compound, symmetry, system, method, remark, volume [Å³ per atom], observed
ordered PbSe0.75S0.25, Pm-3m, -, MACE-MPA-0 (machine-learned potential), -, 29.5, -
tungsten titanium oxide (WTiO4), Cmmm, under 2 GPa pressure, GGA-PBEsol, -, 10.6, -
Ge2STe, R3m, +0.5% biaxial strain in the (10-10) plane, GGA-PBE, -, 25.0, -
ZnSiO3, C2/m, at 6 GPa, SevenNet-l3i5 (machine-learned potential), -, 9.6, ZnSiO3 (C2/c) at ambient pressure: volume 11.05 Å³/atom (diffraction)
Nb-W-Mo compound NbW3Mo2, Amm2, +0.75% uniaxial strain parallel to [010], PET-MAD-S 1.6 (machine-learned potential), -, 16.2, -
gold bismuth oxide (AuBiO2), P4mm, -, SevenNet-l3i5 (machine-learned potential), doubtful: it relaxed to a cell whose proportions differ from the given one's by over 8%, 16.9, -
InGaS2, P-6m2, at 0.5 GPa, PET-MAD-S 1.6+D3(BJ) (machine-learned potential), -, 23.5, -
ordered Sn0.5Si0.5O2, P2, -1.5% uniaxial strain parallel to [010], PET-OMAD-S+D3(BJ) (machine-learned potential), -, 13.2, -
Sc5InN6, C2/m, -0.5% biaxial strain in the (001) plane, SevenNet-l3i5 (machine-learned potential), -, 11.7, -
W-Mo-Cu-Al compound WMoCu3Al3, Pmm2, +0.8% uniaxial strain parallel to [100], GGA-PBE, -, 14.1, -
Pt-Al compound Pt2Al9, P2_1/c, -, GGA-PBEsol, -, 16.3, -
Ir3LaGeSi, P6/mmm, -, PET-OMat-S (machine-learned potential), -, 17.5, -
ZrTi2Si2Ge, Cmmm, at 15 GPa, MACE-MPA-0 (machine-learned potential), -, 14.5, -
Li-Pd-Zn compound LiPdZn2, Fm-3m, under 5 GPa pressure, rev-vdW-DF2, -, 13.3, -
tantalum antimonide (TaSb), P6_3/mmc, -, PET-OMat-S (machine-learned potential), -, 23.2, -
L10 NiFe, P4/mmm, -, MEAM (force field), -, 11.5, volume 11.49 Å³/atom (diffraction)
vanadium selenide (VSe2), P-3m1, -, PBE+D3(BJ), not the ground state, 18.8, -
ordered Mg0.375Cd0.5Hg0.125Te, Pm, -, MACE-MPA-0 (machine-learned potential), -, 36.1, -
ordered Hf0.5Zr0.5Cl4, P2, -1% isotropic strain within the (100) plane, PBE+D3(BJ), -, 26.9, -
V6Cu2CO, P4/mmm, -, MACE-MPA-0 (machine-learned potential), -, 13.1, -
Ti7C3N4, I4mm, -, GFN1-xTB (tight binding), -, 9.5, -
ordered HgS0.5Se0.5, P-4m2, -, Stillinger-Weber (force field), -, 26.6, -
Pd-Au-Ag compound Pd4Au3Ag, C2/m, -, MACE-MPA-0 (machine-learned potential), -, 16.6, -
CdP4, P21/c, -, GGA-PBEsol, -, 20.1, volume 20.67 Å³/atom (diffraction)